DFT results

Crystal; Space group; System; Method; Result; experimental value
NbVF6 (niobium vanadium fluoride); No. 139; +2% biaxial strain in the (110) plane; DFT-PBEsol; "lattice constant a 5.696 Å; lattice constant c 8.087 Å; density 3.264 g/cm³; mean distance to the nearest neighbour 2.000 Å; shortest distance from Nb to its first shell of neighbours 1.986 Å; longest distance from Nb to its first shell of neighbours 2.021 Å"; -
VTaP2O10; No. 99; at 4 GPa; hybrid DFT (HSE06); "lattice constant a 6.243 Å; lattice constant c 4.040 Å; density 4.787 g/cm³; mean distance to the nearest neighbour 1.563 Å; shortest distance from O to its first shell of neighbours 1.509 Å; longest distance from O to its first shell of neighbours 1.796 Å"; -
cubic TaPb2ScO6; No. 225; at 3 GPa; hybrid DFT (HSE06); "lattice constant a 8.085 Å; density 9.253 g/cm³; mean distance to the nearest neighbour 2.159 Å; shortest distance from Ta to its first shell of neighbours 1.972 Å; longest distance from Ta to its first shell of neighbours 1.972 Å; change in volume -1.656 %"; TaPb2ScO6 (Fm-3m) at ambient pressure: a = 8.136 Å (powder X-ray diffraction)
BaSrHf2O6 (barium strontium hafnium oxide); No. 225; -; hybrid DFT (HSE06); "lattice constant a 8.296 Å; density 7.888 g/cm³; mean distance to the nearest neighbour 2.246 Å"; -